With PBE, we obtain for the (100) surface of zirconium germanate (ZrGeO$_{4}$) in I$\bar{4}$m2, no. 119 (7.7 Å thick film) a calculated energy band gap of 2.70 eV.
With PBEsol, we obtain for the (001) surface of barium disulfide (BaS$_{2}$) in Cmcm, no. 63 (12.0 Å thick film) a calculated energy band gap of 0.80 eV. When BaS2 (C2/c) is measured, the band gap is 2.72 eV (nanostructure, diffuse reflectance).
With vdW-DF-cx, we obtain for CuAl in P$\bar{6}$m2, no. 187 (remark: doubtful: it includes the strain energy of another functional's geometry) a formation energy per atom of -0.12 eV per atom. Experiment gives CuAl (C2/m) a formation enthalpy of -9.5 kcal/mol (298 K).
Calculations on ordered Ba$_{0.5}$Sr$_{0.5}$FI in Imma, no. 74 with PBEsol (remark: doubtful) yield a direction-averaged hole mass m$_{h}$ (harmonic mean) of 0.995 m₀.
With PBE, we obtain for cubic boron arsenide(110) (20.4 Å thick film) an E$_{surf}$ of 1.47 J/m².
With PBE+D3(BJ), we obtain for a neutral Hf self-interstitial in SnZrHfS$_{6}$ in P3m1, no. 156 (36-atom supercell, referenced to the pure elements) an E$_{form}$ of -2.27 eV.
Calculations on a neutral Sb-on-Ge antisite defect in GeSb$_{2}$S$_{4}$ in R3m, no. 160 (28 atoms per supercell) with rev-vdW-DF2 yield a calculated E$_{gap}$ (HOMO-LUMO) of 0.000 eV.
Calculations on Ag$_{4}$Te$_{3}$ in R$\bar{3}$m, no. 166 with PBE+D3(BJ) (remark: doubtful: it includes the strain energy of another functional's geometry) yield a formation energy per atom of 0.03 eV per atom.
Calculations on B19 MoIr in Pmma with r2SCAN yield a DOS within ~0.2 eV of E$_{F}$ of 0.658 states/eV per atom and an avg. Fermi velocity v$_{F}$ of 5.617 10⁵ m/s.
With PBE, we obtain for ordered InAs$_{0.2}$Sb$_{0.8}$(100) in I$\bar{4}$m2, no. 119 (4.7 Å thick film) an avg. NN distance r$_{NN}$ of 2.776 Å, a vertical distance between the film's topmost and bottommost nuclei of 3.229 Å and a shortest nearest-neighbor distance of 2.622 Å.
Calculations on manganese selenide (MnSe) in Fm$\bar{3}$m, no. 225 with LDA yield a unit-cell edge length a of 5.104 Å, a crystal density of 6.689 g/cm3, an avg. NN distance r$_{NN}$ of 2.552 Å and a shortest nearest-neighbor distance of 2.552 Å. As measured, MnSe (cubic, Fm-3m) has a density of 5.59 g/cm³ (288 K).
With WC, we obtain for a Ti dopant on a Nb site in NbTaHfC$_{3}$ in P3m1, no. 156 (1/4 substitution) a DOS within ~0.4 eV of E$_{F}$ of 0.281 states/eV per atom.
Calculations on a (100) film of YScN2 (about 8 Å thick ({110} on the underlying cubic axes)) with r2SCAN+rVV10 yield a calculated smallest valence-to-conduction band gap at the same k-point of 0.179 eV.
With PBE, we obtain for ordered ZnS$_{0.5}$Se$_{0.5}$(11$\bar{2}$0) in R3m, no. 160 (3.9 Å thick film) an E$_{vac}$ − E$_{VBM}$ of 5.95 eV.
With MACE-MPA-0 (machine-learned potential), we obtain for Al$_{5}$Ni$_{4}$Co in Cmmm, no. 65 a G$_{Hill}$ of 76.37 GPa, a modulus of elasticity (Hill average) of 199.9 GPa, a Hill-averaged Poisson ratio of 0.309, a polycrystalline longitudinal sound velocity of 6.801 km s⁻¹, a shear sound speed (polycrystalline) of 3.578 km s⁻¹ and an elastic Debye temperature θ$_{D}$ of 521.3 K.
Calculations on tetragonal hafnium oxide(100) (5.4 Å thick film) with PBE+rVV10L (remark: doubtful: it includes the strain energy of another functional's geometry) yield an E$_{surf}$ of 2.01 J/m².